Computed values

HfTiSe4 in P2/m by optB86b-vdW → magnetic moment per atom 0.0 μB per atom
Ba3 Ca3 Mo2 N8 in P212121 by r²SCAN → density 4.76 g/cc, ΔE vs. competing phases 15 meV atom⁻¹, atomisation energy per atom 5.03 eV per atom
C2 Ta1 V1 in R-3m by r²SCAN → bulk modulus B0 289 GPa
Sb3Te2 in P-3m1 by GGA-PBEsol → shear modulus 28 GPa, Young modulus 68 GPa
Cs3 H1 S2 in P21/c by r2SCAN+rVV10 → E_f -1.1 eV per atom
Br4 Li1 Sb1 in P2/m by r2SCAN+rVV10 → bulk modulus B0 17 GPa
(301)-oriented Ho3 Te2 surface in Pnma by r²SCAN → surface energy 0.8 J/m²
Li1 Rh2 Zn3 in Cmmm by r²SCAN → density 8.45 g/cc, ΔE vs. competing phases 13 meV atom⁻¹, atomisation energy per atom 3.27 eV per atom, density of states at the Fermi energy 0.25 per eV per atom
C4 Ti3 V1 in Cmmm by r²SCAN → E_f -0.9 eV per atom
BaSiN2 in Cmce by HSE → calculated minimum vertical gap between the valence and conduction bands 4.28 eV [measured: optical gap 4.1 eV (roughly, at an unstated temperature)]
K1 Mg1 Sb1 Te3 in P21/m by HSE → calculated Eg 1.5 eV
N4 Ta1 Y3 in Cmmm, P at an interstitial site by r²SCAN → change in cell volume induced by one extra phosphorus atom 31.9 Å3, net cell magnetic moment change ΔM for one added P atom 0.00 Bohr magnetons